PBE gives Cd1 Cl4 Mg1 (I-4, No. 82) a volume of 32.4 Å³ per atom.
PBE gives Hf2 N5 Ti2 Zr1 (Imm2, No. 44) (biaxially strained by -0.8% in the (100) plane) a volume of 10.9 Å³ per atom.
r²SCAN gives Ba1 Ca1 O6 Ti2 (P4/mmm, No. 123) a volume of 12.1 Å³ per atom.
GFN1-xTB (tight binding) predicts that Ge2 Si5 (Cm, No. 8) (under 2 GPa pressure) has a volume of 22.1 Å³ per atom.
PET-OMat-S (machine-learned potential) predicts that S2 Sn1 Te2 W1 (Imm2, No. 44) (biaxially strained by -1% in the (100) plane) has a volume of 29.4 Å³ per atom.
vdW-DF-cx gives gamma-MgH2 (Pbcn) (+1% biaxial strain in the (001) plane) a volume of 10.3 Å³ per atom. As measured, unstrained MgH2 (P42/mnm) has a volume of 10.27 Å³/atom (diffraction).
SevenNet-l3i5 (machine-learned potential) predicts that Hf1 Nb2 O8 Zr1 (C222, No. 21) has a volume of 14.1 Å³ per atom.
PBE predicts that Ge1 N2 O1 Si1 (P2$_1$, No. 4) has a volume of 13.2 Å³ per atom.
PET-OMat-S (machine-learned potential) predicts that Cd3ZnS4 (P-43m) (+1% biaxial strain in the (001) plane) has a volume of 24.7 Å³ per atom.
PET-OMAD-S (machine-learned potential) predicts that Cd4 K1 P3 (R-3m, No. 166) (biaxially strained by +3% in the (0001) plane) has a volume of 24.6 Å³ per atom. As measured, unstrained Cd4 K1 P3 (R-3m) has a volume of 24.20 Å³/atom (200 K, diffraction).
r²SCAN gives diindium trioxide (C2/m, No. 12) (biaxially strained by -2% in the (100) plane) a volume of 13.0 Å³ per atom. In experiments on unstrained In2O3 (R-3c), the volume is 12.61 Å³/atom (diffraction).
CHGNet 0.3.0 (machine-learned potential) predicts that Co6 Ge6 Ti1 (P6/mmm, No. 191) (biaxially strained by -1.2% in the (11-20) plane) has a volume of 12.9 Å³ per atom.